Calculated properties

PET-OMAD-S (machine-learned potential) run on Ba2TiSnO6 (P4/mmm), -1.5% biaxial strain parallel to (110) finished: V/N = 13.0 Å³/atom
r2SCAN meta-GGA run on SrCaC2O6 (Pmc2_1), +2.25% biaxial strain parallel to (001) finished: V/N = 12.6 Å³/atom; vs expt.: unstrained SrCaC2O6 (Pmc21): volume 12.24 Å³/atom (diffraction)
GFN1-xTB (tight binding) run on Al4PAs3 (Cm), -2.25% biaxial strain parallel to (001) finished: V/N = 21.0 Å³/atom
DFT (PBEsol) run on Al4PAs2Sb (Pmm2), uniaxial strain ∥ [001]: -1% finished: V/N = 23.7 Å³/atom
PET-MAD-S 1.6 (machine-learned potential) run on LiAg2Al (P4/mmm), P4/mmm order with 67% unlike pairs finished: V/N = 15.6 Å³/atom; vs expt.: LiAg2Al (Fm-3m): volume 15.74 Å³/atom (diffraction)
rev-vdW-DF2 run on GeSi3C6 (R3m), at 0.5 GPa finished: V/N = 10.1 Å³/atom
DFT (PBEsol) run on hcp Al finished: V/N = 16.3 Å³/atom; vs expt.: Al (Fm-3m): volume 16.41 Å³/atom (diffraction)
DFT-LDA run on GeSi4C4Sn (Imm2), -1% biaxial strain parallel to (001) finished: V/N = 12.5 Å³/atom
r2SCAN meta-GGA run on NaBaZrBiO6 (P4/nmm), uniaxial strain ∥ [110]: -1.5% finished: V/N = 14.4 Å³/atom
DFT (PBE) run on ZrNbN2 (P4/mmm), +2.4% biaxial strain in the (001) plane finished: V/N = 11.9 Å³/atom
PET-MAD-S 1.6 (machine-learned potential) run on TiO2-II finished: V/N = 10.2 Å³/atom; vs expt.: TiO2 (P42/mnm): volume 10.41 Å³/atom (diffraction)
MACE-MPA-0 (machine-learned potential) run on GeSi3O8 (C2/m) finished: V/N = 8.5 Å³/atom
revPBE run on Na2LiBiO4 (P-6m2) finished: V/N = 15.3 Å³/atom
GFN1-xTB (tight binding) run on Ga3AlP3As (Cm), +1% biaxial strain parallel to (001) finished: V/N = 22.7 Å³/atom
DFT (PBEsol) run on Cu2ZnSnSe4 (I-42m), at a pressure of 8 GPa finished: V/N = 20.6 Å³/atom; vs expt.: Cu2ZnSnSe4 (I-42m) at ambient pressure: volume 22.93 Å³/atom (diffraction)
PBE+D3(BJ) run on Sn3SiS2Se6 (P-3m1) finished: V/N = 23.6 Å³/atom